## lithium niobate-type FeO3Ti
PBEsol results
lattice parameter along the a axis: 5.039 Å
cell length c: 13.79 Å
density: 4.984 g/cm³
⟨d_NN⟩: 1.922 Å
smallest first-neighbour distance of iron: 2.013 Å
longest Fe bond length in the first coordination shell: 2.126 Å
experiment: a = 5.124, c = 13.747 Å (LiNbO3-type, hexagonal setting, synchrotron powder XRD), density 4.9 g/cm³ (wangdaodeite (LiNbO3 type))